rhombohedral VTiN₂ (R-3m, #166), +2.4% strain applied along the [11-20] axis / r²SCAN / volume 9.2 A^3/atom
tetragonal MoTi (P4/nmm, #129) / PET-OMat-S (machine-learned potential) / volume 16.3 A^3/atom
orthorhombic Sr₂Si₃ (Cmcm, #63), ε_biax = +2.4% in the (001) plane / r²SCAN / volume 25.5 A^3/atom
monoclinic Al₃CuAg₄ (P2/m, #10) / HSE03 / volume 16.1 A^3/atom
Ca2CrO4 (I4/mmm) / PBEsol / volume 11.4 A^3/atom
trigonal AlIn₂NAs₂ (P-3m1, #164) / OFR2 / volume 17.7 A^3/atom
hexagonal VSe (P6₃/mmc, #194), +1.6% strain applied along the [1-100] axis / PBEsol (remark: not the ground state) / volume 16.7 A^3/atom [measured: unstrained VSe (P63/mmc): volume 16.59 Å³/atom (diffraction)]
monoclinic W₂Se (C2/m, #12) / PBEsol / volume 17.6 A^3/atom
monoclinic GaB₅N₃As₃ (Cm, #8) / PBEsol / volume 12.1 A^3/atom
cubic MgSr₃O (Pm-3m, #221) / PET-OMat-S (machine-learned potential) / volume 30.2 A^3/atom
rhombohedral SnMnInTlI₆ (R3, #146) / PET-OMat-S (machine-learned potential) / volume 41.8 A^3/atom
tetragonal ordered Sn₀.₀₆₂₅Ge₀.₁₂₅Si₀.₈₁₂₅ (P-42m, #111) / GFN1-xTB (tight binding) / volume 22.8 A^3/atom